First-principles data

With HSE06 hybrid DFT, we obtain for ScNiAl (101̄0) [P6̄2m, No. 189] (11.8 Å thick film) a work function of 3.49 eV.
Calculations on the (11-20) surface of Ti2Co3Al2 [R3m] (6.9 Å film) with PET-OMat-S (machine-learned potential) (remark: doubtful: the cells may differ in a second way, such as a distortion that only some of them made, so their differences needn't come from the stated change) yield a surface energy σ of 1.39 J m-2.
With HSE06 hybrid DFT, we obtain for MgHg₂ZnS₄ (112̄0) [R3m, No. 160] (4.0 Å thick film) a theoretical electronic band gap of 3.28 eV.
Calculations on the (100) surface of YCuSb2 [P4/nmm] (4.3 Å film) with rev-vdW-DF2 yield a near-Fermi-level density of states (DOS, window half-width ≈ 0.2 eV) of 0.256 states/eV per atom.
Calculations on FeCo₅Ni₁₂ [Cmmm, No. 65] with PET-OMat-S (machine-learned potential) yield a mean atomic volume of 10.8 A^3/atom.
Calculations on BaGe3 [I4/mmm] with HSEsol yield a theoretical electronic band gap of 0.00 eV. As measured, it has a band gap of 0 eV (a metal, no gap).
Calculations on the (100) surface of Pd4Au5 [I4/mmm] (4.3 Å film) with DFT-LDA yield a theoretical electronic band gap of 0.00 eV.
Calculations on Ti₃Ga₅ [Pmmm, No. 47] with N12 yield a near-Fermi-level density of states (DOS, window half-width ≈ 0.4 eV) of 0.550 states/eV per atom.
With DFT (PBEsol), we obtain for ScCu₄P₂ (112̄0) [R3̄m, No. 166] (9.8 Å thick film) a near-Fermi-level density of states (DOS, window half-width ≈ 0.2 eV) of 0.304 states/eV per atom.
Calculations on Pd₂Sn₂Te₇Se [P1, No. 1] with DFT (PBEsol) (remark: doubtful: the cell and its end members may not have kept one structure) yield an energy relative to the composition-weighted average of PdSnSe₄ and PdSnTe₄ in their P21/c forms of 7.972 meV atom⁻¹.
Calculations on BeZn₃S₄ (100) [I4̄2m, No. 121] (13.1 Å thick film) with DFT-LDA yield an electron affinity of 5.31 eV.
Calculations on the (001) surface of TiV [P4/nmm] (19.3 Å film) with HISS (remark: doubtful: it includes the strain energy of another functional's geometry) yield a surface energy σ of 1.62 J m-2.